DFT results

When Cu2O7V2 (C2/c) is measured, the optical gap is 1.91 eV (at 0.11 GPa, at room temperature, by optical absorption, on a single crystal).
Q: What does r²SCAN+U give for ziesite (Cu<sub>2</sub>O<sub>7</sub>V<sub>2</sub>)?
A: The computed band gap is 2.12 eV.

Q: What does DFT-HSE06 give for C<sub>28</sub>H<sub>28</sub>P<sub>6</sub> (P-1, triclinic)?
A: The computed band gap is 3.88 eV.